DFT results

Compound & Space group & System & measured & Method & Remark & Result \\
\hline
ordered Mg$_{0.25}$Cd$_{0.25}$Zn$_{0.25}$Hg$_{0.25}$Se & Pm & 2/2 superlattice & - & HSE06 & - & mean Zn–neighbor distance (4 nearest neighbors) 2.504 Å; mean Hg–neighbor distance (4 nearest neighbors) 2.657 Å \\
L12 ZrIr3 & Pm-3m & - & volume 15.33 Å³/atom (diffraction) & PBEsol & - & average volume per atom 15.2 Å3/atom \\
LaZrCo2Si2 & P-3m1 & - & - & PBEsol & - & average volume per atom 17.2 Å3/atom \\
ordered LaZr$_{0.5}$Ti$_{0.5}$Si$_{0.5}$Ge$_{0.5}$ & P222$_1$ & 1/1 superlattice & - & BEEF-vdW & - & DOS within ~0.4 eV of E$_F$ 1.274 states/eV per atom \\
SrMgCoGa$_2$ & P4/mmm & - & - & SOGGA & - & average volume per atom 20.1 Å3/atom \\
SrSbO$_2$Cl & P2$_1$/m & - & - & MACE-MPA-0 (machine-learned potential) & - & E$_{form}$ -2.23 eV atom⁻¹ \\
InN & P4$_2$/mnm & - & InN (P63mc): formation enthalpy -4.8 kcal/mol (298 K) & PET-OMat-S (machine-learned potential) & - & E$_{form}$ 0.07 eV atom⁻¹ \\
Zr$_4$MnFeZn$_2$ & P4/mmm & 1/1 superlattice & - & LDA & - & reflectance (589 nm) 55.93 %; 589 nm refractive index 3.552; 589 nm extinction coefficient 3.394; 193 nm refractive index 1.110; 193 nm extinction coefficient 2.285 \\
Ti2MoCu & P4/mmm & - & - & RPA@r2SCAN & - & E$_{form}$ -0.08 eV atom⁻¹ \\
ZnIn2GeP4 & I-42m & - & - & HSE06 & - & average volume per atom 22.8 Å3/atom \\
ordered Ba$_{0.5}$Sr$_{0.5}$Mg$_{0.5}$Zn$_{0.5}$Si & Pmm2 & 1/1 superlattice & - & PET-OMAD-S (machine-learned potential) & - & polycrystalline shear modulus in the Voigt-Reuss-Hill approximation 26.55 GPa; Hill-averaged Young's modulus 65.78 GPa; highest Γ-point phonon frequency of the simulation cell 295.1 cm^-1; Poisson's ratio from the Hill-averaged bulk and shear moduli 0.239; speed of sound (longitudinal, polycrystalline) 4.319 km s⁻¹; transverse elastic wave velocity in the polycrystal 2.530 km s⁻¹ \\
WPtRhCo & Pma2 & 2/2 superlattice & - & optPBE-vdW & - & DOS within ~0.4 eV of E$_F$ 0.828 states/eV per atom; spin polarisation of the electronic states near the Fermi level -9.95 %; maximum local spin moment 0.869 μ_B \\
ordered Cs$_{0.5}$Rb$_{0.5}$ZnSb$_{0.5}$P$_{0.5}$ & P3m1 & 1/1 superlattice & - & PET-OMat-S (machine-learned potential) & - & average volume per atom 32.4 Å3/atom \\
Au$_3$GaSe$_4$ & I$\bar{4}$2m & - & - & r2SCAN & - & average volume per atom 24.9 Å3/atom \\
ScNi & Pm$\bar{3}$m & - & - & PBEsol & - & DOS within ~0.4 eV of E$_F$ 0.697 states/eV per atom \\
TiMgGa & P6$_3$/mmc & - & - & HSE06 & - & E$_{form}$ -0.18 eV atom⁻¹ \\
Zr$_8$NiPtAl$_2$ & P422 & - & - & vdW-DF3-opt2 & - & DOS within ~0.4 eV of E$_F$ 1.305 states/eV per atom \\
Rb$_2$Pb$_2$AsBi & P3m1 & - & - & r2SCAN & doubtful & calculated E$_{gap}$ 0.33 eV \\
MgZnC & P4/nmm & 3/3 superlattice & - & r2SCAN & - & E$_{form}$ 0.36 eV atom⁻¹ \\
Ca$_2$PtRhSi$_2$ & P2$_1$/m & 2/2 superlattice & - & PBEsol & - & average volume per atom 19.3 Å3/atom \\
tetragonal TiIr & - & - & - & vdW-DF3-opt1 & - & DOS within ~0.4 eV of E$_F$ 0.954 states/eV per atom \\
GeSe$_2$ & P4$_2$/nmc & - & - & rev-vdW-DF2 & - & DOS within ~0.4 eV of E$_F$ 0.207 states/eV per atom \\
Mg4ZnSiAl4 & Pmmm & 1 + 1 superlattice & - & PBEsol & - & E$_{form}$ 0.03 eV atom⁻¹ \\
ordered Cs$_{0.5}$Rb$_{0.5}$Mg$_{0.5}$Cd$_{0.5}$Sb & Pm & 2/2 superlattice & - & r2SCAN & - & average volume per atom 35.8 Å3/atom \\